Computed values

According to optB88-vdW, Pb2ZnF6 in I4/mmm (at 7.5 GPa) has a mean electron effective mass of 0.98 electron masses. At the PBE+D2 level, monoclinic ZnGeO$_{2}$ in C2/m, #12 shows a calculated smallest direct gap of 1.444 eV. At the DFT-PBEsol level, monoclinic In$_{2}$GaAl$_{3}$N$_{6}$ in Cm, #8 shows a mean electron effective mass of 0.19 electron masses. At the DFT-PBE level, monoclinic Ir$_{2}$PtNiSi$_{4}$ in Pm, #6 (under uniaxial strain of +3% in the [001] direction) shows a lattice constant a of 5.410 Å, a lattice constant b of 3.433 Å, a lattice constant c of 6.192 Å, a density of 10.84 g/cm³, a mean distance to the nearest neighbour of 2.403 Å and a shortest distance from Pt to its first shell of neighbours of 2.427 Å. According to MACE-MPA-0 (machine-learned potential), orthorhombic SrHgPCl in Pmm2, #25 has a lowest optical phonon at the zone centre (negative if imaginary) of 38.48 cm⁻¹. At the DFT-r2SCAN level, NaCrTeS4 in P2/m shows a hole mass (harmonic mean over directions) of 1.478 m_e and a largest spin moment on one atom of 2.960 μB. According to DFT-r2SCAN, trigonal TiSi$_{3}$O$_{8}$ in P3, #143 (external pressure of 1.5 GPa) (remark: doubtful) has a mean electron effective mass of 3.96 electron masses. According to DFT-PBE, tetragonal LAO in I4/mcm, #140 has a lowest optical phonon at the zone centre (negative if imaginary) of -47.62 cm⁻¹. According to DFT-PBE, monoclinic Ti$_{3}$V$_{3}$C$_{2}$N$_{4}$ in C2/m, #12 (-2.4% (001) biaxial strain) has a density of states within about 0.4 eV of the Fermi level of 0.506 states/eV per atom, an energy relative to the unstrained cell of 21.11 meV/atom and a mean in-plane stress, positive in tension of -15.59 GPa. According to DFT-r2SCAN, rhombohedral ZnCdGaSc$_{3}$O$_{8}$ in R3m, #160 has a density of 5.019 g/cm³, a mean distance to the nearest neighbour of 2.039 Å, a lattice constant a of 6.257 Å, a lattice constant c of 14.94 Å and a mean distance from the Sc site to its 6 nearest neighbours of 2.107 Å. At the DFT-PBEsol level, trigonal CdZn$_{5}$SeTe$_{5}$ in P3m1, #156 (+1.6% (11-20) biaxial strain) shows an energy relative to the unstrained cell of 4.020 meV/atom and a mean in-plane stress, positive in tension of 1.434 GPa. According to revTPSS, YRh2Si2 in I4/mmm (at 2 GPa) has a density of states within about 0.2 eV of the Fermi level of 0.401 states/eV per atom. At the DFT (LDA) level, orthorhombic titanium monosilicide in Cmmm, #65 (under uniaxial strain of -1.6% in the [001] direction) (remark: doubtful) shows an energy relative to the unstrained cell of 2.121 meV/atom. According to DFT-r2SCAN, orthorhombic Ta$_{2}$Nb$_{3}$C$_{5}$ in Immm, #71 (under uniaxial strain of -0.75% in the [100] direction) has a calculated band gap of 0.0 eV. According to optB88-vdW, monoclinic CdSbTe$_{3}$ in C2/m, #12 has a volume of 35 Å³ per atom. At the MACE-MPA-0 (machine-learned potential) level, tetragonal Ba$_{3}$ZrTi$_{2}$O$_{9}$ in P4mm, #99 (external pressure of 10 GPa) shows a volume of 13 Å³ per atom. At the DFT-PBEsol level, FeCoO2 in P4/mmm (remark: not the ground state) shows a net magnetic moment of 1.7 μB per atom. At the DFT-PBEsol level, monoclinic tetratantalum hafnium pentacarbide in C2/m, #12 (uniaxially strained by -2.4% along [010], zero transverse strain) shows a mean distance to the nearest neighbour of 2.202 Å, a shortest distance from Hf to its first shell of neighbours of 2.238 Å and a longest distance from Hf to its first shell of neighbours of 2.257 Å. According to GW (G0W0@PBE), rhombohedral Al$_{3}$GaO$_{6}$ in R3, #146 has a calculated band gap of 7.4 eV. In the lab, Al3GaO6 (alloy, R-3c) shows a band gap of 7.88 eV (film, XPS energy-loss onset). At the MACE-MPA-0 (machine-learned potential) level, AlTaO4 in Cmmm shows an energy relative to the C2/m structure of 53.34 meV/atom. According to PET-OMAD-S (machine-learned potential), orthorhombic ZrMoGeSi$_{3}$ in Amm2, #38 (under uniaxial strain of -0.75% in the [100] direction) has a volume of 15 Å³ per atom. At the EAM (force field) level, hcp ruthenium shows an elastic constant C44 of 199.8 GPa, a Poisson's ratio (Hill average) of 0.316, a longitudinal speed of sound in a polycrystal of 7.604 km/s, a transverse speed of sound in a polycrystal of 3.946 km/s and an elastic Debye temperature of 551.2 K. Experiment gives Ru (P63/mmc) a C44 of 189.2 GPa (hexagonal, single crystal, 293 K, ultrasonic), a Poisson's ratio of 0.25 (hcp), a longitudinal speed of sound of 6.75 km/s (single crystal), a transverse speed of sound of 3740 m/s, or 3.74 km/s (hcp) and a Debye temperature of 580 K (A3). According to DFT-PBEsol, hexagonal Ca$_{3}$TiCAs$_{2}$ in P-6m2, #187 (remark: not the ground state) has a net magnetic moment of 0.2 μB per atom. According to DFT-PBEsol, Ca2ScNbO6 in Pmm2 (remark: doubtful) has a hole mass (harmonic mean over directions) of 1.562 m_e. According to DFT-HSE06, Hf2GeSiTe2 in P-4m2 has a calculated band gap of 0.0 eV. At the PET-OMAD-S (machine-learned potential) level, hexagonal Re$_{3}$N$_{2}$S$_{3}$ in P-62m, #189 shows an elastic constant C11 of 254.7 GPa, an elastic constant C12 of 331.7 GPa, an elastic constant C13 of 90.14 GPa, an elastic constant C33 of 410.8 GPa and an elastic constant C44 of 53.16 GPa. At the DFT (LDA) level, orthorhombic copper cobalt tin selenide in Fmm2, #42 ([100], [010] shear strain component = +0.75%) shows a mean distance to the nearest neighbour of 2.329 Å, a shortest distance from Cu to its first shell of neighbours of 2.351 Å and a longest distance from Cu to its first shell of neighbours of 2.354 Å. At the DFT-PBEsol level, monoclinic In$_{5}$AlN$_{6}$ in Cm, #8 shows a volume of 14 Å³ per atom. At the TPSS level, Nb3ReS8 in R3m (remark: doubtful: it includes the strain energy of another functional's geometry) shows a formation energy of -0.9 eV per atom. At the SevenNet-l3i5+D3(BJ) (machine-learned potential) level, orthorhombic Ba$_{3}$HfTi$_{2}$O$_{9}$ in Amm2, #38 (remark: without LO-TO splitting) shows a highest zone-center phonon frequency of 694 cm⁻¹. At the PET-OMat-S (machine-learned potential) level, Cr3AgN in No. 115 (remark: doubtful) shows a highest zone-centre vibration of the computed cell of 623.4 cm⁻¹. At the DFT-PBEsol level, rocksalt aluminum nitride shows a calculated smallest direct gap of 5.654 eV. When AlN (F-43m) is measured, the smallest direct gap is 5.93 eV (film, spectroscopic ellipsometry).